| crystal | space group | experiment | theory | remark | result |
|---|---|---|---|---|---|
| Ba2ZnV2O8 | P21/c | - | PBE+U | - | lattice constant a 8.070 Å; lattice constant b 16.367 Å; lattice constant c 6.210 Å; cell angle β 90.31 degrees |
| rock-salt calcium sulphide | - | a = 5.67 Å (rocksalt, 298 K) | OFR2 | - | lattice constant a 5.638 Å |
| YGa2 | P6/mmm | a = 4.211, c = 4.112 Å (diffraction) | revPBE | - | lattice constant a 4.248 Å; lattice constant c 4.145 Å |
| alpha-chromium(III) oxide | - | a = 4.96, c = 13.584 Å | MS2 | - | lattice constant a 4.943 Å; lattice constant c 13.656 Å |
| Nb5Ga3 | I4/mcm | a = 10.306, c = 5.07 Å (W5Si3 type) | HSEsol | - | lattice constant a 10.226 Å; lattice constant c 5.006 Å |
| Na2In2GeSe6 | Cc | - | r2SCAN+D3 | - | lattice constant a 12.722 Å; lattice constant b 8.081 Å; lattice constant c 12.824 Å; cell angle β 108.93 degrees |
| Tl4Ta2S11 | P-1 | - | revPBE+D3 | D3 may have made this false; it relaxed far from the starting structure | lattice constant a 8.561 Å; lattice constant b 8.739 Å; lattice constant c 13.531 Å; cell angle α 69.66 degrees; cell angle β 87.55 degrees; cell angle γ 85.06 degrees |
| indium(III) fluoride (InF3) | R-3c | a = 5.419, c = 14.43 Å (VF3 type) | optB86b-vdW | - | lattice constant a 5.198 Å; lattice constant c 14.765 Å |